Mo₂Ni₄Al₃Ga₃ in I4/mmm by DFT (r2SCAN) => formation energy from the elements -0.36 eV per atom
Mg₃HgO₄ in R-3m by MACE-MPA-0 (machine-learned potential) => mean atomic volume 10.9 Å³/atom
InAl₃N₂As₂ in P3m1 by PET-MAD-S 1.6 (machine-learned potential) => lowest optical phonon frequency at Γ (imaginary shown as negative) 60.96 cm-1
ruthenium dinitride (RuN₂) in Pnnm by TM => mean atomic volume 9.0 Å³/atom
HfRu₂As₂ in I4/mmm by DFT (LDA) => lowest optical phonon frequency at Γ (imaginary shown as negative) 48.83 cm-1
CsZnBiF₆ in P312, biaxially strained by -0.5% in the (10-10) plane by r2SCANh => calculated Eg (direct) 6.030 eV
hexagonal cadmium sulfide by DFT-PBEsol => calculated VBM–CBM gap 1.09 eV; vs experimental value: band gap 2.42 eV (bulk)
In₄GaAs₃Sb₂ in R3m, biaxially strained by +1.5% in the (11-20) plane by r2SCAN+rVV10 => mean atomic volume 30.1 Å³/atom
VCrW in Fmm2 by DFT (r2SCAN) => density of electronic states g(E) within roughly 0.4 eV on either side of the Fermi level 0.566 states/eV per atom, highest Γ-point phonon frequency of the simulation cell 345.1 cm-1, enthalpy of mixing ΔH_mix from the I4/mmm end members V₂W and Cr₂W -74.40 meV per atom
AlBPSb in P3m1, +2% biaxial strain in the (0001) plane, other dimensions held by r2SCAN+D3(BJ) => calculated Eg (direct) 1.203 eV
Ga2Al4P3As3 in Pmm2 by DFT-PBEsol => longitudinal acoustic velocity (polycrystalline average) 6.150 km s⁻¹, polycrystalline transverse sound velocity 3.482 km s⁻¹, θD^el 414.4 K
TiCu₃Zn₄ in P4/mmm by rVV10 (remark: doubtful: it includes the strain energy of another functional's geometry) => formation energy from the elements -0.07 eV per atom
Rh₂ZnMg in P4/mmm by MS-PBEl => density of electronic states g(E) within roughly 0.2 eV on either side of the Fermi level 0.593 states/eV per atom, mean Fermi velocity ⟨vF⟩ 5.448 10⁵ m/s
MoPt₃Al₂ in P4/mmm by hybrid DFT (HSE06) => C33 329.1 GPa, C44 101.0 GPa, Poisson's ratio (Voigt–Reuss–Hill average) 0.321, longitudinal acoustic velocity (polycrystalline average) 5.117 km s⁻¹, polycrystalline transverse sound velocity 2.629 km s⁻¹, θD^el 359.9 K
CrB-type tantalum monoboride by DFT (r2SCAN) => distance from boron to the furthest atom in its first coordination sphere 1.890 Å
AlIn₅N₆ in R3 by hybrid DFT (HSE06) => calculated VBM–CBM gap 1.29 eV
Sc₂TeS in P6₃/mmc, biaxially strained by -3.6% in the (0001) plane by DFT-PBEsol => ab-plane electron-phonon resistivity at room temperature 16.24 micro-ohm cm, c-axis electron-phonon resistivity at room temperature 24.60 micro-ohm cm, electron-phonon mass enhancement parameter λ 0.109, electron mean free path at room temperature 21.15 nm
Sn4TiS4Se6 in P3m1, +2.25% biaxial strain in the (0001) plane by DFT (LDA) (remark: doubtful: the gap is so narrow that the bands may be crossed or inverted) => calculated Eg (direct) 0.117 eV
CSi₂ in C2/m by DFT-PBEsol => mean atomic volume 13.2 Å³/atom
AgCuF₆ in R-3, biaxially strained by +1.2% in the (11-20) plane by SevenNet-0 (machine-learned potential) => E_strained − E_unstrained 0.623 meV per atom, average in-plane stress (σxx + σyy)/2 (tensile > 0) 0.589 GPa
BaCaZn₂Ag₂ in P-3m1 by DFT-PBEsol (remark: without LO-TO splitting) => highest optical phonon frequency at Γ 188 cm-1
TiNb2Sb in P42/mmc by HSEsol => calculated VBM–CBM gap 0.00 eV
Ti₃Mn₂Fe in P4/mmm, biaxially strained by +3% in the (001) plane by GAM (remark: doubtful) => lowest optical phonon frequency at Γ (imaginary shown as negative) 100.4 cm-1
NaGeP in R3m by DFT (LDA) => calculated Eg (direct) 1.243 eV
YGa3N4 in Pmm2 by r2SCAN+D3(BJ) => lowest optical phonon frequency at Γ (imaginary shown as negative) 113.0 cm-1, mean electronic dielectric constant ε∞ 6.095, zero-frequency electronic refractive index (directional average) 2.469
ZrTa₂AlC₂ in P6₃mc by DFT (r2SCAN) => density of electronic states g(E) within roughly 0.4 eV on either side of the Fermi level 0.286 states/eV per atom
wurtzite cadmium selenide in P6₃mc, biaxially strained by +0.5% in the (10-10) plane by bond-order (force field) => mean atomic volume 27.8 Å³/atom; vs experimental value: unstrained CdSe (P63mc): volume 28.05 Å³/atom (diffraction)
ilmenite-type ZnTiO3 in R-3, +0.75% uniaxial strain along [0001] by B3LYP => calculated Eg (direct) 5.037 eV; vs experimental value: unstrained ZnTiO3 (R-3): band gap 3.1 eV
MgGa2SiN4 in Pmm2, on the lattice of MgGa2GeN4 by hybrid DFT (HSE06) => calculated VBM–CBM gap 2.63 eV
BaPt₄Al in F-43m by r2SCAN+SOC => density of electronic states g(E) within roughly 0.2 eV on either side of the Fermi level 0.358 states/eV per atom
LiMgAgTe2 in I-4m2 by DFT-PBEsol => mean atomic volume 26.8 Å³/atom
Ba₂SrTi₃O₉ in P3m1 by MACE-MPA-0 (machine-learned potential) => C44 38.60 GPa, Poisson's ratio (Voigt–Reuss–Hill average) 0.292, longitudinal acoustic velocity (polycrystalline average) 5.789 km s⁻¹, polycrystalline transverse sound velocity 3.137 km s⁻¹, θD^el 442.1 K